crystal & space group & system & method & remark & result & measured \\
\hline
Ca₆S₅ & C2/m, no. 12 & - & optB88-vdW & doubtful & mean electron mass 0.63 m_e & - \\
TaNbMoRh & F-43m & - & WC & - & energy of formation -0.26 eV/atom & - \\
CaNiAgSi₂ & I4̄m2, no. 119 & - & HSE06 hybrid DFT & - & bulk modulus 98 GPa & - \\
InBiS₃ & C2/m, no. 12 & - & rVV10 & without LO-TO splitting & top optical phonon 285 cm-1 & - \\
PbCd₂SeTe₂ & Cm, no. 8 & - & GGA-PBEsol & - & volume 35.3 Å³/atom & - \\
SrGeAs₂O₈ & C2/m, no. 12 & - & HSE06 hybrid DFT & without LO-TO splitting & top optical phonon 964 cm-1 & - \\
OF2 & I41/amd & - & HSE06+D3(BJ) & - & volume 19.5 Å³/atom & - \\
Pt2NiIn & P4/mmm & - & MS1 & - & net moment 0.22 μB/atom & - \\
ordered Mg₀.₅Cd₀.₅SiP₂ & I4̄, no. 82 & - & PET-OMAD-S (machine-learned potential) & - & elastic constant C44 47.14 GPa; Poisson's ratio (Hill average) 0.334; longitudinal speed of sound in a polycrystal 6.073 km/s; transverse speed of sound in a polycrystal 3.033 km/s; elastic Debye temperature 368.3 K & - \\
ZrMoWO8 & P3m1 & - & vdW-DF-cx+U & doubtful: the cell and its end members may not have kept one structure & energy of mixing from ZrMo2O8 and ZrW2O8 in the P-3m1 structure 0.321 meV/atom & - \\
NiCoO₂ & R3̄m, no. 166 & +2.4% biaxial strain parallel to (0001) & HSE06 hybrid DFT & - & calculated band gap 0.00 eV & - \\
Mo5Ru3 & P4/mmm & - & GGA-PBEsol & - & lowest optical phonon at the zone centre (negative if imaginary) -77.91 cm⁻¹ & - \\
Pb₃SnSe₄ & R3̄m, no. 166 & - & r2SCAN+SOC & doubtful: the gap is so narrow that the bands may be crossed or inverted & calculated smallest direct gap 0.061 eV & - \\
ordered In₀.₇₅Ga₀.₂₅As₀.₅Sb₀.₅ & C2/m, no. 12 & - & PET-OMat-S (machine-learned potential) & - & lowest optical phonon at the zone centre (negative if imaginary) 43.06 cm⁻¹ & - \\
NbRhCu4 & F-43m & at 6 GPa & r2SCAN meta-GGA & - & density of states within about 0.2 eV of the Fermi level 0.288 states/eV per atom & - \\
hexagonal Gd₂O₃ & P3̄m1, no. 164 & - & rigid-ion Morse (force field) & - & volume 14.9 Å³/atom & Gd2O3 (Ia-3): volume = 15.70 Å³/atom (diffraction) \\